Calculated properties

Calculations on 1T-hafnium disulfide with PBE+D3(BJ) (remark: without LO-TO splitting) yield a highest-frequency Γ mode without LO–TO splitting of 333 cm-1. In experiments on it, the highest zone-centre phonon is 338 cm⁻¹ (Raman at room temperature).
Calculations on Hf$_{4}$CP$_{4}$ (space group #139) (-2.4% biaxial strain in the (001) plane) with DFT (PBE) yield a V/N of 23.3 A^3/atom.
With PBE+D3(BJ), we obtain for AlB3N4 (space group Pmm2) (at 8 GPa) a m$_{e}$* of 0.58 m_0.
With DFT (PBE), we obtain for TiNiGe3 (space group Cmmm) a magnetization M of 0.00 Bohr magnetons per atom.
With HSEsol, we obtain for Bi4Ti3O12 (space group C2/m) (at 4 GPa) a calculated smallest valence-to-conduction band gap at the same k-point of 3.923 eV.
Calculations on Hf$_{3}$SnO$_{8}$ (space group #25) with DFT (PBE) yield a m$_{e}$* of 0.45 m_0.
Calculations on Mg$_{2}$ZnO$_{3}$ (space group #164) (+1% uniaxial strain along [0001]) with PET-OMAD-S (machine-learned potential) yield a V/N of 9.5 A^3/atom.
With DFT (PBE), we obtain for a 2D sheet of In$_{5}$GaSe$_{6}$ (+4.8% biaxial strain in its plane) an average nearest-neighbor distance ⟨d$_{NN}$⟩ of 2.663 angstrom, a thickness d from the bottommost to the topmost atom of 5.086 angstrom, a shortest center-to-vertex distance in the Se coordination polyhedron of 2.559 angstrom and a maximum first-shell Se–neighbour separation r$_{max}$ of 2.747 angstrom.
With DFT-LDA, we obtain for a 2D sheet of zirconium ditelluride (ZrTe$_{2}$) (+6% biaxial strain in its plane) an electron work function of 5.12 eV.
Calculations on Y$_{2}$NiBiO$_{7}$ (space group #74) with PBE+U yield a magnetization M of 0.09 Bohr magnetons per atom.
With DFT (PBEsol), we obtain for MgZnGaAl$_{3}$O$_{8}$ (space group #160) (+1.6% biaxial strain in the (0001) plane, other dimensions held) a hole effective mass m$_{h}$* harmonically averaged over directions of 1.944 m_0, a strain-induced change in total energy of 6.621 meV per atom and a half-trace of the in-plane stress tensor (compression negative) of 6.935 GPa.
Calculations on rock-salt gallium phosphide (space group #225) (at 1.5 GPa) with DFT-LDA yield a V/N of 16.1 A^3/atom. In the lab, GaP (F-43m) at ambient pressure shows a volume of 20.24 Å³/atom (diffraction).